First-principles data

When Ra2ZnTeO6 (Fm-3m) is calculated with r2SCAN, the density is 8.67 g/cm³, the energy above competing phases is -6 meV/atom and the cohesive energy is 4.47 eV/atom.
We ran RPBE on the (100) surface of InAlSe2 (I4/mcm) (remark: on (100), C next to Se, O to Al) and found that its barrier to splitting gaseous CO2 in RPBE is 1.63 eV and its energy of CO2's fragments side by side in RPBE is 0.64 eV.
We ran r2SCAN on WCo2Be (Fm-3m) and found that its largest atomic moment is 1.10 μB, its magnetisation is 0.51 T, its size of the spin polarisation at Fermi level is 100 % and its lead of parallel spins over the best other order is 122 meV per magnetic atom.
When the (010) surface of SnO(SO4) (Pnma) is calculated with r2SCAN, the surface energy is 0.54 J/m².
We ran r2SCAN on Co3Pt (Amm2) and found that its formation energy is -0.05 eV per atom.
We ran r2SCAN on pre-perovskite PbTiO3 (I4/m) and found that its net magnetic moment is 0.00 μB per atom.
When Ba4Sc2Nb10O17F2 (I4/mmm) is calculated with r2SCAN, the bulk modulus is 159 GPa.
When ZnMnN2 (P1) is calculated with r2SCAN, the net magnetic moment is 0.00 μB per atom.
When NaCuCdGeS4 (I-4) is calculated with HSE06+D3, the formation energy is -0.71 eV per atom.
When Pd29Se4 (P-42m) is calculated with r2SCAN (remark: the magnetic order is undecided), the largest atomic moment is 0.46 μB, the magnetisation is 0.15 T, the size of the spin polarisation at Fermi level is 58 % and the lead of parallel spins over the best other order is 0.0 meV per magnetic atom.
We ran HSE06, as a correction to r²SCAN on the Ra3Ba4O2(O2)5 (001) surface (I4/mmm) (atoms: as cut) (remark: from the mean of two faces 0.6 eV apart) and found that its ionisation energy by HSE06 is 3.94 eV and its electron affinity by HSE06 is 1.21 eV.
We ran r2SCAN on MgCdBe2S4 (Pc) and found that its volume is 18.6 Å³ per atom.
We ran r²SCAN+rVV10 on LiZn6IO4F12 (Pmmm) and found that its calculated least direct gap is 1.67 eV.
We ran r2SCAN on TlCa2Mo2ReO12 (I4_1/a) and found that its volume is 14.3 Å³ per atom.
When TlCa4GdTh3Br23 (Pm) is calculated with r²SCAN+rVV10 (remark: the magnetic order is undecided), the largest atomic moment is 7.07 μB, the magnetisation is 0.10 T and the lead of parallel spins over the best other order is -3 meV per magnetic atom.
When Li2Ga2Ge2Si10Se2S (P-3m1) is calculated with r²SCAN+rVV10, with faces that a learned potential relaxed and DFT didn't, the formation energy of a 5 nm particle, from slabs that a learned potential relaxed and DFT didn't is -0.241 eV per atom.
We ran HSE06 on lithium selenoindate (I4_1/amd) and found that its calculated band gap is 1.11 eV. As measured, LiInSe2 (orthorhombic, Pna21) has a band gap of 2.86 eV (direct).
When the ditantalum carbide (10-12) surface (P6_3mc) is calculated with r2SCAN, the surface energy is 3.24 J/m².
We ran r²SCAN+rVV10 on muriate of potash (F-43m) and found that its volume is 42.2 Å³ per atom. As measured, KCl (Fm-3m) has a volume of 30.94 Å³/atom (diffraction).
We ran r²SCAN+rVV10 on Cs2SrTa2O7 (I4/mmm) and found that its net magnetic moment is 0.00 μB per atom.
When the LaY3Hf2Ta2N10 (013) surface (Amm2) is calculated with r2SCAN, the surface energy is 1.31 J/m².
When BeSiAs2 (P-4m2) is calculated with DD-RSH-CAM with spin-orbit coupling, the calculated band gap is 1.18 eV.
We ran r²SCAN+rVV10 on Cs2GaTaSe4S (C2) and found that its density is 5.12 g/cm³, its energy above competing phases is 19 meV/atom and its cohesive energy is 4.18 eV/atom.
When Cd2NbSbO7 (Ima2) is calculated with r2SCAN, the net magnetic moment is 0.00 μB per atom.
We ran r²SCAN+U+rVV10 on Cu19O20 (P-1) and found that its formation energy is -0.76 eV per atom.
When palladium(IV) oxide (Pa-3) is calculated with r2SCAN, the shear modulus is 119 GPa and the Young's modulus is 306 GPa.
We ran r2SCAN on MnFe5Co6 (Immm) and found that its root-mean-square Fermi velocity is 8.79 10⁵ m/s, its plasma frequency along a is 5.80 eV, its plasma frequency along b is 5.55 eV and its plasma frequency along c is 5.78 eV.
We ran r2SCAN on the (101) surface of epsilon-ZrH2 (I4/mmm) (slab: large) and found that its adsorption energy of H by r2SCAN is -0.37 eV.
When the Sc5Pd4Pt5ZnSn4 (02-27) surface (P3m1) is calculated with r2SCAN, the surface energy is 1.32 J/m².
When the CuZn2NiS4 (102) surface (I-42m) is calculated with r2SCAN, the surface energy is 0.60 J/m².
We ran r2SCAN on the β-gallium sesquioxide (11-2) surface (C2/m) and found that its surface energy is 1.15 J/m².
When NiGe7V8O32 (Fmm2) is calculated with r²SCAN+U, the largest atomic moment is 1.65 μB, the magnetisation is 0.00 T and the lead of parallel spins over the best other order is -6 meV per magnetic atom.